1. Eu2STe (110) [#123], d_slab = 6.2 Å: PBE electronic DOS in a window of about ±0.2 eV centered on the Fermi energy 0.548 states/eV per atom, near-EF spin polarization 95.88 %, highest spin moment of any atom 6.660 μB
2. Nb5CN4 (001) [#87], d_slab = 8.8 Å: PET-OMat-S (machine-learned potential) E_surf 1.03 J/m2
3. AlIn2Ga2P5 [#119], substitutional arsenic on the phosphorus site (next to 4 In), substituted fraction x = 1/25: PET-OMat-S (machine-learned potential) substitutional energy 0.15 eV
4. ZrTi3Si4 [Pm], neutral Ti vacancy (site 3 of 3), 32-atom cell: PBEsol average displacement of first-nearest-neighbor atoms away from the defect site -0.051 Å, maximum host-atom displacement Δr_max 0.104 Å
5. ScGaAl2O6 [#8], neutral aluminum vacancy (site 1 of 2), supercell size: 30 atoms: revPBE net spin magnetization integrated over the cell 3 μB, highest spin moment of any atom 0.455 μB
6. Cu3SbSe4 (100) [#121], d_slab = 5.6 Å: PBEsol electronic DOS in a window of about ±0.2 eV centered on the Fermi energy 0.466 states/eV per atom
7. InGa3Al2N6 [P-4m2]: HSE06 calculated largest spacing between adjacent energy levels near the Fermi level 2.701 eV, calculated occupied-unoccupied gap 2.701 eV
8. AgCu2Sn (001) [#63], d_slab = 11.0 Å: PBE (remark: doubtful: it includes the strain energy of another functional's geometry) E_surf 0.63 J/m2
9. HfZrCrN3 [#107]: PBE elastic constant C13 118.0 GPa, elastic constant C33 438.4 GPa, elastic constant C44 118.1 GPa, highest spin moment of any atom 2.386 μB, ν_VRH 0.245, aggregate compressional wave velocity VP 6.779 km/s
10. NbPS [#12]: PET-MAD-S 1.6 (machine-learned potential) mean atomic volume 16.3 Å^3/atom [lab value: NbPS (Immm): volume 16.08 Å³/atom (diffraction)]
11. LaYTaNbO8 [#5]: MACE-MPA-0+D3(BJ) (machine-learned potential) isotropic shear modulus μ (Hill approximation) 61.59 GPa, Hill Young's modulus EH 161.0 GPa, highest Γ-point phonon frequency of the simulation cell 776.5 cm-1, formation energy referenced to the C2 phases of LaYNb2O8 and LaYTa2O8 0.250 meV/atom
12. SnSi4Ge5 [#119], neutral germanium vacancy (site 1 of 3), supercell size: 30 atoms: r2SCAN average displacement of first-nearest-neighbor atoms away from the defect site -0.638 Å, maximum host-atom displacement Δr_max 2.417 Å
13. Na5InSe2S2 [#4]: PBE (remark: doubtful: it includes the strain energy of another functional's geometry) formation energy referenced to the P21/m phases of Na5InS4 and Na5InSe4 1.279 meV/atom
14. Ta2NbN3 [P-62m]: optB88-vdW electronic DOS in a window of about ±0.2 eV centered on the Fermi energy 0.128 states/eV per atom
15. barium zirconate [#140]: r2SCAN mean atomic volume 14.9 Å^3/atom [lab value: BaZrO3 (Pm-3m): volume 14.73 Å³/atom (diffraction)]
16. Co2FeAl (110) [#123], d_slab = 8.1 Å: rVV10 (remark: doubtful: it includes the strain energy of another functional's geometry) E_surf 2.33 J/m2